PBEsol predicts that Ti<sub>4</sub>CoNi<sub>7</sub> in P2/m has an atomic volume of 12.0 Å3/atom.

PBEsol gives Cd2HgS2Te in Imm2 (+3% biaxial strain in the (010) plane, other dimensions held) a calculated bandgap of 0.00 eV.

HSE06 gives RuCo<sub>3</sub>Ni<sub>2</sub> in P3m1 a density of states within about 0.2 eV of the Fermi energy of 0.300 states/eV per atom, a spin polarization P close to the Fermi level of -13.99 % and a max. atomic spin moment m<sub>s</sub> of 2.224 μB.

PBEsol gives Zr3Ti3Si2P in P-62m (remark: without LO-TO splitting) an ω<sub>max</sub>(Γ) of 414 1/cm.

HSE06 gives PbBiO<sub>2</sub>F in P2<sub>1</sub>/m (+1.5% strain along [001], no Poisson relaxation) a calculated bandgap of 3.27 eV.

PET-OMAD-S (machine-learned potential) gives InGa<sub>4</sub>Sb<sub>5</sub> in Imm2 (remark: without LO-TO splitting) an ω<sub>max</sub>(Γ) of 212 1/cm.

HISS gives V<sub>3</sub>W<sub>5</sub> in Im-3m a density of states within about 0.2 eV of the Fermi energy of 0.573 states/eV per atom.

r2SCAN gives CaYS<sub>2</sub> in R-3m a density of states within about 0.2 eV of the Fermi energy of 0.335 states/eV per atom, an average Fermi velocity of 6.685 10⁵ m/s, a direction-averaged Drude plasma frequency of 4.697 eV, an intraband plasma frequency ω<sub>p</sub> (E ∥ ab) of 5.056 eV, an ω<sub>p</sub> ∥ c of 3.880 eV and a direction-averaged ρλ of 17.00 10⁻¹⁶ Ω m².

PBEsol predicts that Ru<sub>3</sub>NiSi<sub>2</sub> in P-4m2 has a density of states within about 0.2 eV of the Fermi energy of 1.050 states/eV per atom, an elastic constant C<sub>11</sub> of 248.9 GPa, an elastic constant C<sub>12</sub> of 248.9 GPa, an elastic constant C<sub>13</sub> of 172.0 GPa, an elastic constant C<sub>33</sub> of 326.7 GPa and an elastic constant C<sub>44</sub> of 15.42 GPa.

PBEsol predicts that B<sub>3</sub>P<sub>2</sub>Sb in Imm2 has a calculated bandgap of 0.48 eV.

HSE06 predicts that alpha-ThSi2-type LaSi<sub>2</sub> has a density of states within about 0.2 eV of the Fermi energy of 0.333 states/eV per atom.

r2SCAN predicts that Ti<sub>4</sub>ZnPt in Cmmm has an atomic volume of 15.9 Å3/atom.

HSE06 gives zircon ScVO<sub>4</sub> a calculated bandgap of 4.12 eV. When it is measured, the optical gap is 3.49 eV (77 K, lowest band of the luminescence excitation spectrum).

rVV10+SOC gives CuC<sub>2</sub>N<sub>2</sub>S<sub>2</sub> in P-1 a max. atomic spin moment m<sub>s</sub> of 0.327 μB and a magnitude of the largest atomic orbital magnetic moment of 0.030 μB. In the lab, it shows an ordered moment of 0.3 μB (triclinic chain structure, for Cu, 1.4 K, powder neutron diffraction).

rVV10 gives SnTeS<sub>4</sub> in C2/m a formation energy of -0.26 eV per atom.

optB88-vdW gives CsMg<sub>4</sub>P<sub>2</sub>As in P4/mmm a lowest zone-center optical phonon frequency (negative if imaginary) of 45.30 1/cm.

PBEsol gives TiNbAu in P4/nmm a formation energy of -0.32 eV per atom.

PBEsol gives Pr2Ti2O5S2 in I4/mmm a lattice parameter a of 3.814 Å, a c of 22.89 Å, a D<sub>calc</sub> of 5.203 g/cm³ and an average nearest-neighbour interatomic distance of 2.166 Å.

PET-MAD-S 1.6 (machine-learned potential) predicts that Na<sub>2</sub>Cu<sub>2</sub>SeTe in P-6m2 has an atomic volume of 21.8 Å3/atom.

r2SCAN gives Be<sub>4</sub>TeO<sub>3</sub> in P-43m (remark: doubtful: the cell and its end members may not have kept one structure) a ΔE<sub>mix</sub> vs. F-43m BeTe and F-43m BeO of 794.9 meV per atom.

HSE06 predicts that gamma-TiAl in P4/mmm (-3% strain along [001], no Poisson relaxation) has a density of states within about 0.2 eV of the Fermi energy of 0.559 states/eV per atom, an average Fermi velocity of 5.447 10⁵ m/s, a total energy per atom referenced to zero strain of 9.461 meV per atom and a tension-positive uniaxial stress of -5.848 GPa.

PBEsol predicts that CaMnSn in P4/nmm (remark: not the ground state; without LO-TO splitting) has an ω<sub>max</sub>(Γ) of 208 1/cm.

r2SCAN predicts that NbZr<sub>2</sub> in P6/mmm has a formation energy of 0.17 eV per atom.

HSE06 predicts that cubic Na<sub>3</sub>SbSe<sub>4</sub> has a calculated bandgap of 2.09 eV.

r2SCAN gives Zr<sub>2</sub>Si<sub>2</sub>TeSe in P4mm an elastic constant C<sub>33</sub> of 34.94 GPa, an elastic constant C<sub>44</sub> of 44.79 GPa, a Voigt-Reuss-Hill Poisson ratio ν<sub>VRH</sub> of 0.157, a polycrystalline longitudinal elastic wave velocity v<sub>l</sub> of 4.508 km s⁻¹, a polycrystalline transverse sound velocity of 2.876 km s⁻¹ and a Debye temperature from elastic wave velocities of 341.6 K.

HSE06 gives TiHg in Pmma a lowest zone-center optical phonon frequency (negative if imaginary) of 66.38 1/cm.

PBEsol gives Mn<sub>2</sub>Fe<sub>4</sub>Al<sub>3</sub>In<sub>3</sub> in I4/mmm (remark: doubtful) an average nearest-neighbour interatomic distance of 2.657 Å and a c of 21.62 Å.

HSE06 predicts that Sc<sub>2</sub>HfN<sub>2</sub> in Immm has a density of states within about 0.2 eV of the Fermi energy of 0.402 states/eV per atom, a Voigt–Reuss–Hill shear modulus of 112.9 GPa, an E<sub>VRH</sub> of 277.6 GPa, a Voigt-Reuss-Hill Poisson ratio ν<sub>VRH</sub> of 0.229, a polycrystalline longitudinal elastic wave velocity v<sub>l</sub> of 6.731 km s⁻¹ and a polycrystalline transverse sound velocity of 3.989 km s⁻¹.

HSE06 gives RbMgH2F in P4/mmm (+1.5% uniaxial strain along [110]) a calculated bandgap of 3.75 eV.

HSE12s gives VCrB<sub>2</sub> in Amm2 a calculated bandgap of 0.00 eV.

HSE06 predicts that V2SSeTe2 in R3m has a magnetic moment of 0.37 μB/atom.

SCAN predicts that HfNbO4 in I-4m2 has an atomic volume of 13.7 Å3/atom.